Simulation summary

Task: estimate the rVV10 result for trigonal BeTe [P-3m1].
Answer: calculated band gap 1.93 eV
Experimentally, BeTe (zincblende, F-43m) has a band gap of 2.7 eV.

Q: What does PBEsol give for cubic NaPbIrH6 [F-43m]?
A: The CBM effective mass is 0.48 mₑ.

Q: What does PBEsol give for cubic Mg3La [Pm-3m]?
A: The wavenumber of the lowest-lying optical phonon at the Brillouin zone centre (negative if imaginary) is 126.4 1/cm.

Q: What does HSEsol give for tetragonal CuRh2Pt [I-4m2]?
A: The calculated band gap is 0.00 eV.

Task: estimate the PBEsol result for MgTi2Zn [P4mm].
Answer: elastic stiffness c13 84.73 GPa, elastic stiffness c33 108.0 GPa, elastic stiffness c44 80.33 GPa, orientationally averaged unscreened plasma frequency 3.536 eV, bare in-plane plasma frequency ω_p,ab 3.667 eV and Drude ħω_p (c-axis component) 3.256 eV

Q: What does PBEsol0 give for rhombohedral ordered PbSnSe0.5Te1.5 [R3m] (biaxially strained by +0.5% in the (0001) plane)?
A: The V/N is 31.0 A^3/atom.

Q: What does r2SCAN+rVV10 give for orthorhombic Nb5Cu [Cmmm]?
A: The V/N is 16.9 A^3/atom.

Q: What does MACE-MPA-0 (machine-learned potential) give for tetragonal Cu5InTe [P4/mmm]?
A: The V/N is 16.3 A^3/atom.

Task: estimate the BEEF-vdW result for rhombohedral ordered GaTe0.5Se0.5 [R-3m].
Answer: formation enthalpy -0.27 eV per atom

Task: estimate the HSE06 result for Ta5W [C2/m].
Answer: mean density of states in a window of roughly ±0.4 eV centred on E_F 0.901 states/eV per atom

Task: estimate the EAM (force field) result for NiAgCu3 [Imm2] (-1.5% biaxial strain in the (001) plane).
Answer: wavenumber of the lowest-lying optical phonon at the Brillouin zone centre (negative if imaginary) 85.68 1/cm

Task: estimate the PBEsol result for orthorhombic ordered Mg3In0.5Al0.5 [Amm2].
Answer: V/N 21.5 A^3/atom